Simulation summary

compound & symmetry & case & functional & remark & result & lab value \\
\hline
NaLi$_{2}$I$_{3}$Br$_{6}$ & C2/m, monoclinic & - & HSE06 & - & orientationally averaged effective hole mass (harmonic average) 1.304 mₑ; highest Gamma-point phonon wavenumber of the calculated cell 215.5 cm⁻¹ & - \\
ZrTiNSe & P$\bar{6}$m2, hexagonal & - & r2SCAN & - & formation enthalpy -1.6 eV/atom & - \\
MgCd2AsClI2 & Pm & - & PET-MAD-S 1.6 (machine-learned potential) & without LO-TO splitting & highest phonon wavenumber at q = 0 (without LO–TO splitting) 310 cm⁻¹ & - \\
ordered Al$_{0.6}$Ga$_{0.4}$P$_{0.2}$As$_{0.8}$ & Imm2, orthorhombic & at 1 GPa & PBEsol & - & volume per atom 22 Å³ per atom & - \\
MgLa4Al & P4/mmm & - & BEEF-vdW & - & formation enthalpy -0.1 eV/atom & - \\
Sn$_{3}$SSe$_{3}$Te$_{2}$ & P3m1, trigonal & - & rev-vdW-DF2 & without LO-TO splitting & highest phonon wavenumber at q = 0 (without LO–TO splitting) 259 cm⁻¹ & - \\
RbCsPtC$_{2}$ & P3m1, trigonal & - & TM & doubtful & orientationally averaged effective hole mass (harmonic average) 0.364 mₑ & - \\
ordered Fe$_{4}$CoSn$_{0.5}$Ge$_{0.5}$ & I4/mmm, tetragonal & - & HSE06 & - & volume per atom 13 Å³ per atom & - \\
ZrAuZnSn & Pmmm, orthorhombic & - & SCAN & - & formation enthalpy -0.5 eV/atom & - \\
Z phase (TaCrN) & - & +1% biaxial strain in the (100) plane & HSE06 & without LO-TO splitting & highest phonon wavenumber at q = 0 (without LO–TO splitting) 603 cm⁻¹ & - \\
ordered AlAs$_{0.2}$Sb$_{0.8}$ & R3m, rhombohedral & - & HSE03 & - & calculated band gap 0.9 eV & - \\
NbNiGe & I4/mmm, tetragonal & - & PET-OMat-S (machine-learned potential) & - & Voigt–Reuss–Hill shear modulus 86.25 GPa; E$_{VRH}$ 222.8 GPa; total energy with respect to the P4/nmm structure 20.67 meV/atom; Poisson's ratio from the Hill-averaged bulk and shear moduli 0.292; v$_{L}$ (polycrystal) 5.865 km/s; polycrystalline transverse sound velocity 3.181 km/s & - \\
HfCrN & P4/nmm, tetragonal & - & SCAN & - & formation enthalpy -1.3 eV/atom & - \\
VIrGe & F$\bar{4}$3m, cubic & - & PBEsol & - & min. optical phonon freq. at Γ (imag. as negative) 217.9 cm⁻¹; Δn (n$_{e}$ − n$_{o}$) 0.000 & - \\
FeNi$_{2}$Te$_{4}$ & C2/m, monoclinic & - & r2SCAN+rVV10 & - & calculated band gap 0.0 eV & - \\
ordered Sr$_{0.5}$Ca$_{0.5}$ZnTeO$_{5}$ & C2, monoclinic & - & HSE06 & doubtful: the cell and its end members may not have kept one structure & excess enthalpy over a mechanical mixture of C2/c CaZnTeO$_{5}$ and C2/c SrZnTeO$_{5}$ -0.196 meV/atom & - \\
zinc-blende cadmium telluride & - & - & SCAN & - & volume per atom 35 Å³ per atom & volume = 34.01 Å³/atom (diffraction) \\
Ba2Sr2ZnCd & Amm2 & - & HSE06 & - & calculated band gap 0.0 eV & - \\
ordered In$_{0.8}$Ga$_{0.2}$As$_{0.2}$Sb$_{0.8}$ & R3m, rhombohedral & at 6 GPa & PET-OMat-S (machine-learned potential) & - & volume per atom 30 Å³ per atom & - \\
Hf2Nb2CN3 & Pmm2 & - & PET-OMat-S (machine-learned potential) & without LO-TO splitting & highest phonon wavenumber at q = 0 (without LO–TO splitting) 595 cm⁻¹ & - \\
KBrF$_{2}$ & P6$_{3}$/mmc, hexagonal & on the lattice of RbBrF2 & LDA & - & ε(0) 6 & - \\
Rh4NiAu & P4/mmm & - & r2SCAN-L & - & volume per atom 14 Å³ per atom & - \\
YGa$_{3}$ & Pm$\bar{3}$m, cubic & - & HSEsol & - & calculated band gap 0.0 eV & - \\
Cs$_{3}$O$_{4}$F & I4/mmm, tetragonal & - & HSEsol & - & volume per atom 23 Å³ per atom & - \\